{"formula": "GdCOB", "sg": "Cm", "xc": "LDA", "Gd spin moment [μ_B]": 6.74}
{"formula": "MgCu2", "sg": "Fd-3m", "lab value": "volume 14.42 Å³/atom (diffraction)", "xc": "SCAN", "atomic volume [Å³/atom]": 13.8}
{"formula": "corundum-type Nb₂Mg₄O₉", "xc": "r2SCAN+D3", "electronic dielectric constant": 3.80}
{"formula": "Cs3Bi2Br9", "sg": "P-3m1", "case": "on the r2SCAN+rVV10 structure", "lab value": "optical gap 2.84 eV (spectroscopic ellipsometry)", "xc": "HISS", "calculated E_g^dir [eV]": 3.41}
{"formula": "Nb₂CAs MAX phase", "lab value": "Debye temperature 520 K (211 MAX phase, calorimetric)", "xc": "LAK", "longitudinal acoustic velocity (v_L) [km/s]": 6.93, "transverse speed of sound [km/s]": 4.04, "T_D [K]": 542}
{"formula": "C15 HfV2", "sg": "Fd-3m", "lab value": "C44 17 GPa (200 K, sound velocity)", "xc": "HSE06+D3", "elastic constant C33 [GPa]": 244, "elastic constant C44 [GPa]": 57.5, "elastic constant C66 [GPa]": 90.8}
{"formula": "manganese phosphorus trisulfide", "sg": "C2/m", "case": "lattice parameters and atomic positions from r2SCAN+rVV10", "lab value": "band gap 3.0 eV", "xc": "LC-ωPBE", "calculated band gap E_g [eV]": 7.96}
{"formula": "rocksalt hafnium nitride", "lab value": "formation enthalpy -88.2 kcal/mol, or -1.91 eV/atom (B1, 298 K)", "xc": "r2SCAN+D3", "formation energy per atom [eV atom⁻¹]": -1.95}
{"formula": "hcp Tm", "sg": "P63/mmc", "lab value": "volume 30.27 Å³/atom (diffraction)", "xc": "MS2", "atomic volume [Å³/atom]": 28.9}
{"formula": "D022 TaPd3", "sg": "I4/mmm", "lab value": "volume 15.01 Å³/atom (diffraction)", "xc": "PET-MAD (a learned potential that was trained on r2SCAN), at its own relaxed structure and not DFT's", "atomic volume [Å³/atom]": 15.2}
{"formula": "TlAgTe2", "sg": "I-4m2", "lab value": "a = 3.92, c = 15.22 Å (diffraction)", "xc": "optB88-vdW", "a [Å]": 3.566, "lattice constant c [Å]": 18.953}
{"formula": "cadmium tetraphosphide", "sg": "P2₁/c", "lab value": "volume 20.67 Å³/atom (diffraction)", "xc": "PBE", "atomic volume [Å³/atom]": 21.1}
{"formula": "Na2WO4", "sg": "Fd-3m", "xc": "r2SCAN+rVV10", "E_coh [eV atom⁻¹]": 5.51}
{"formula": "calcium metagermanate perovskite", "sg": "Pnma", "lab value": "CaGeO3 (P-1): formation enthalpy -1280 kJ/mol (298 K, thermochemical tables)", "xc": "HSE06", "formation energy per atom [eV atom⁻¹]": -2.30}
{"formula": "LiIO3", "sg": "P63", "lab value": "refractive index 1.86 (single crystal), size of the birefringence 0.15 (α, single crystal, approximate, no - ne)", "xc": "RPBE", "remark": "of the electrons alone, at long wavelengths", "refractive index": 1.75, "birefringence δ": 0.150}
{"formula": "delta-yttrium sulfide", "xc": "optB86b-vdW", "a [Å]": 10.152, "unit-cell edge length b [Å]": 4.002, "lattice constant c [Å]": 17.536, "β angle [deg]": 98.66}
{"formula": "GaY", "sg": "Cmcm", "lab value": "formation enthalpy -140 kJ/mol, or -0.74 eV/atom (powder, high-temperature direct synthesis calorimetry)", "xc": "HSE06", "formation energy per atom [eV atom⁻¹]": -0.75}
{"formula": "Li2GeO3", "sg": "Cmc21", "lab value": "static permittivity 9.5", "xc": "RPBE", "static dielectric constant κ": 7.3}
{"formula": "L21 SnTiPd₂", "xc": "PET-OMat (a learned potential that was trained on PBE), at its own relaxed structure and not DFT's", "atomic volume [Å³/atom]": 16.9}
{"formula": "KYTe₂O₆", "sg": "Pnma", "lab value": "volume 17.39 Å³/atom (298 K, diffraction)", "xc": "MS2", "atomic volume [Å³/atom]": 17.5}
{"formula": "rock-salt BaSe", "sg": "Fm-3m", "lab value": "refractive index 2.26 (at 589 nm)", "xc": "RPBE", "remark": "of the electrons alone, at long wavelengths", "refractive index": 2.24, "birefringence δ": 0.000}
{"formula": "EuIrGe3", "sg": "I4mm", "xc": "AM05", "Eu spin moment [μ_B]": 6.65}
{"formula": "K3GdF6", "sg": "P21/c", "xc": "vdW-DF-cx", "atomic volume [Å³/atom]": 19.2}
{"formula": "potassium tetraborate", "sg": "P1̄", "xc": "optB88-vdW", "calculated band gap E_g [eV]": 4.91}